Calculated properties

compound, symmetry, system, theory, remark, result, lab value
TaO, I4̄m2, -, r²SCAN, -, enthalpy of formation -1.51 eV atom⁻¹, -
Ir₂PtCoGe₂Si₆, Pm, -1% biaxial strain in the (001) plane, r2SCAN+SOC, -, density of electronic states g(E) within roughly 0.4 eV on either side of the Fermi level 0.269 states/eV per atom; E_strain 1.451 meV/atom; average in-plane stress (σ_xx + σ_yy)/2 (tensile > 0) -1.411 GPa, -
PdLaSi₂, Cmcm, +0.75% biaxial strain in the (001) plane, HISS+SOC, -, computed energy gap 0.00 eV, -
ordered In₀.₂₅Ga₀.₇₅P₀.₂₅As₀.₅Sb₀.₂₅, P1, -, PET-OMAD-S (machine-learned potential), -, lowest optical phonon frequency at Γ (imaginary shown as negative) 60.21 cm⁻¹, -
Sc10MnRu, P-1, -, r²SCAN, doubtful: it includes the strain energy of another functional's geometry, enthalpy of formation -0.05 eV atom⁻¹, -
ordered KFeAl₀.₅Ga₀.₅H₆, C2, "+3% biaxial strain in the (001) plane, other dimensions held", GGA-PBEsol, -, average electron effective mass 1.30 m_e, -
InAg₄Ba₂Si₃, P4̄m2, -, r²SCAN, -, second-order elastic constant C33 98.26 GPa; second-order elastic constant C44 37.65 GPa; Poisson's ratio (Voigt–Reuss–Hill average) 0.291; polycrystalline longitudinal sound velocity 4.029 km/s; polycrystalline transverse sound velocity 2.186 km/s; θ_D from elastic constants 255.2 K, -
ordered ZnTe₀.₂₅S₀.₂₅Se₀.₅, Pm, Pm order with 46% unlike pairs, GGA-PBEsol, -, energy relative to the Pm ordering with 62% unlike pairs -4.177 meV/atom, -
cubic VCaO₃, -, -, r2SCAN+rVV10, -, density of electronic states g(E) within roughly 0.2 eV on either side of the Fermi level 0.303 states/eV per atom; spin polarization near the Fermi level 71.71 %; largest local magnetic moment (spin contribution) 0.823 Bohr magnetons, -
CuAuSb, P2₁3, -, BEEF-vdW, -, density of electronic states g(E) within roughly 0.4 eV on either side of the Fermi level 0.446 states/eV per atom, -
ZrW2, Fd-3m, -, r²SCAN, -, Poisson's ratio (Voigt–Reuss–Hill average) 0.317; polycrystalline longitudinal sound velocity 5.049 km/s; polycrystalline transverse sound velocity 2.615 km/s; θ_D from elastic constants 329.2 K, -
MgHf₄C₂As, P6̄m2, +1.6% uniaxial strain along [0001], LAK, -, density of electronic states g(E) within roughly 0.2 eV on either side of the Fermi level 0.474 states/eV per atom, -
orthorhombic tridymite (SiO2), C2221, -1% uniaxial strain along [100], WC, doubtful, direction-averaged hole mass m_h (harmonic mean) 2.551 m_e, -
TcKCl₆, R3̄m, -, PET-MAD-S 1.6 (machine-learned potential), -, lowest optical phonon frequency at Γ (imaginary shown as negative) -42.33 cm⁻¹, -
Tl₂SeCl₄Br₂, I4/mmm, -3% biaxial strain in the (001) plane, GGA-PBEsol, -, average electron effective mass 0.43 m_e, -
Pt₇W, Fm3̄m, -, r²SCAN, -, arithmetic mean of the Voigt and Reuss shear moduli 76.65 GPa; Young's modulus (Voigt–Reuss–Hill average) 211.2 GPa; second-order elastic constant C11 361.6 GPa; second-order elastic constant C12 250.9 GPa; second-order elastic constant C44 95.35 GPa; Poisson's ratio (Voigt–Reuss–Hill average) 0.378, -
ordered Hg₀.₆Zn₀.₄Te, R3m, -, GAM, -, enthalpy of formation -0.14 eV atom⁻¹, -
MnFe2Ni8, C2/m, +3.6% uniaxial strain along [100], MEAM (force field), -, E_strain 7.427 meV/atom; axial stress under uniaxial loading (tensile positive) 5.669 GPa, -
CS14, R-3m, at 3 GPa, r2SCAN0, -, computed minimum direct band gap 4.202 eV, -
VCo2, Immm, -, PBEsol+DMFT, -, computed energy gap 0.00 eV, -
BiSn₄As₂, P1, -, DFT-LDA, doubtful: it includes the strain energy of another functional's geometry, enthalpy of formation 0.03 eV atom⁻¹, -
LiPt₈, I4/mmm, -, SOGGA, -, V/N 14.4 A^3/atom, -
tetragonal Mo₂B, -, +1.5% biaxial strain in the (100) plane, r²SCAN, -, V/N 12.4 A^3/atom, unstrained Mo2B (I4/mcm): volume 12.15 Å³/atom (diffraction)
NiCo, Pmma, at 5 GPa, GGA-PBEsol, -, d_max from Co to its first coordination shell 2.452 angstrom; relative change in volume ΔV/V_0 -2.016 %, -